Within PET-OMAD-S (machine-learned potential), rhombohedral AgLa [R-3m] is found to have a mean atomic volume of 26.7 Å3/atom. In experiments on AgLa (Pm-3m), the volume is 26.58 Å³/atom (diffraction).
Within PBEsol, tetragonal RuO2 [P42/mnm] is found to have a mean atomic volume of 10.3 Å3/atom. Experimentally, it has a volume of 10.45 Å³/atom (diffraction).
Within LDA, dhcp Au is found to have a mean atomic volume of 16.7 Å3/atom. When Au (Fm-3m) is measured, the volume is 16.88 Å³/atom (293 K, diffraction).
Within PET-MAD-S 1.6 (machine-learned potential), hexagonal ZrNbN2 [P-6m2] is found to have a mean atomic volume of 11.3 Å3/atom.
Within RPBE, diamond-cubic Ge (at p = 1 GPa) is found to have a mean atomic volume of 24.2 Å3/atom. When Ge (Fd-3m) at ambient pressure is measured, the volume is 22.64 Å³/atom (298 K, diffraction).
Within PBEsol, stishovite (SiO2) [P42/mnm] (at 4 GPa) is found to have a mean atomic volume of 7.8 Å3/atom. In experiments on SiO2 (P42/mnm) at ambient pressure, the volume is 7.77 Å³/atom (diffraction).
rhombohedral TiBaO3 (at p = 2.5 GPa) was studied in PBEsol, where its mean atomic volume equals 12.5 Å3/atom. Experiment gives TiBaO3 (R3m) at ambient pressure a volume of 12.83 Å³/atom (diffraction).
2H-AlP was studied in PBE, where its mean atomic volume equals 20.9 Å3/atom.